{"formula": "CuAu-type In0.5Ga0.5As", "xc": "vdW-DF-C09", "volume [Å³ per atom]": 26}
{"formula": "LiSbSe2", "sg": "I41/amd", "case": "+0.75% biaxial strain in the (100) plane", "xc": "r2SCAN", "volume [Å³ per atom]": 23}
{"formula": "AgMn4O8", "sg": "R-3m", "case": "+0.8% uniaxial strain along [11-20]", "xc": "MACE-MPA-0 (machine-learned potential)", "volume [Å³ per atom]": 14}
{"formula": "tetragonal Be12Ti", "xc": "PBE", "volume [Å³ per atom]": 9}
{"formula": "Al5CuPt2", "sg": "No. 6", "case": "+3% biaxial strain in the (010) plane", "xc": "PET-OMAD-S (machine-learned potential)", "volume [Å³ per atom]": 15}
{"formula": "Co2MoSi6", "sg": "No. 164", "case": "at 5 GPa", "xc": "MACE-MPA-0 (machine-learned potential)", "volume [Å³ per atom]": 13}
{"formula": "AlGd2MnO6", "sg": "No. 148", "xc": "PET-OMat-S (machine-learned potential)", "volume [Å³ per atom]": 11}
{"formula": "N2TaV", "sg": "No. 38", "xc": "PBE", "volume [Å³ per atom]": 10}
{"formula": "ordered Ga0.2Al0.8As", "sg": "No. 44", "xc": "PBEsol", "volume [Å³ per atom]": 23}
{"formula": "Al3InO8Zn2", "sg": "No. 8", "case": "+1% uniaxial strain along [100]", "xc": "MACE-MPA-0 (machine-learned potential)", "volume [Å³ per atom]": 11}
{"formula": "BaMn3Ni6P5", "sg": "No. 194", "xc": "PBE", "volume [Å³ per atom]": 13}
{"formula": "rutile tin(IV) oxide", "case": "+1.6% uniaxial strain along [001]", "xc": "optB88-vdW", "volume [Å³ per atom]": 13, "experimental value": "unstrained SnO2 (P42/mnm): volume = 11.91 Å³/atom (diffraction)"}
{"formula": "ruthenium tetraoxide", "sg": "No. 15", "case": "-1.5% biaxial strain in the (100) plane", "xc": "LDA", "volume [Å³ per atom]": 13}
{"formula": "VZn3", "sg": "No. 221", "xc": "PBEsol", "volume [Å³ per atom]": 13, "experimental value": "volume = 14.24 Å³/atom (diffraction)"}
{"formula": "zinc metasilicate", "sg": "No. 155", "case": "-1% biaxial strain in the (0001) plane", "xc": "MACE-MPA-0 (machine-learned potential)", "volume [Å³ per atom]": 9, "experimental value": "unstrained ZnSiO3 (C2/c): volume = 11.05 Å³/atom (diffraction)"}
{"formula": "CdGeIn2O6", "sg": "No. 187", "xc": "PBEsol", "volume [Å³ per atom]": 13}
{"formula": "ordered GaSe0.75S0.25", "sg": "No. 156", "case": "-1.2% biaxial strain in the (0001) plane", "xc": "PBE+D3(BJ)", "volume [Å³ per atom]": 23}
{"formula": "BaIn4Si3", "sg": "No. 123", "xc": "PBE", "volume [Å³ per atom]": 26}
{"formula": "Cd3MgTe6Zn2", "sg": "No. 156", "xc": "SevenNet-l3i5+D3(BJ) (machine-learned potential)", "volume [Å³ per atom]": 32}
{"formula": "PbSe2Sn", "sg": "No. 25", "xc": "LDA", "volume [Å³ per atom]": 27}
{"formula": "Ag2CoAl", "sg": "P3m1", "case": "at 2.5 GPa", "xc": "r2SCAN", "volume [Å³ per atom]": 15}
{"formula": "GaAl3N4", "sg": "P3m1", "case": "+1.6% uniaxial strain along [0001]", "xc": "WC", "volume [Å³ per atom]": 11}
{"formula": "C4VZr3", "sg": "No. 221", "xc": "PW91", "volume [Å³ per atom]": 12}
{"formula": "GaO6Sc3", "sg": "No. 146", "case": "at 12 GPa", "xc": "LDA", "volume [Å³ per atom]": 10}